HSE06 gives SiGe (P3m1, #156) (at 6 gigapascals) an average volume per atom of 20.1 Å3/atom.
rMS-RPBEl predicts that Ga2BP3 (Imm2, #44) (in the unit cell of Al2BP3) has a calculated minimum direct energy gap of 1.509 eV.
OFR2 gives NbZr2HfN4 (Pmm2, #25) (remark: doubtful: it includes the strain energy of another functional's geometry) an E_form of -1.78 eV per atom.
r2SCAN-L gives CuNi2W (P4/mmm, #123) a near-Fermi-level density of states (DOS, window half-width ≈ 0.2 eV) of 0.576 states/eV per atom and a mean Fermi velocity ⟨vF⟩ of 4.068 10⁵ m/s.
r2SCAN predicts that La6N4SeS (C2/m) has an E_form of -1.82 eV per atom.
HSE06 gives Cd5S2SeTe2 (R3m, #160) an average electron effective mass of 0.12 m_0.
Experimentally, TaGaO4 (P2/c) has a band gap of 4.61 eV (powder, diffuse reflectance). HSE06 gives TaGaO4 (F-43m, #216) a calculated energy gap of 6.39 eV.
HSE06 predicts that AlGa4P5 (I-4m2, #119) has a calculated energy gap of 2.28 eV.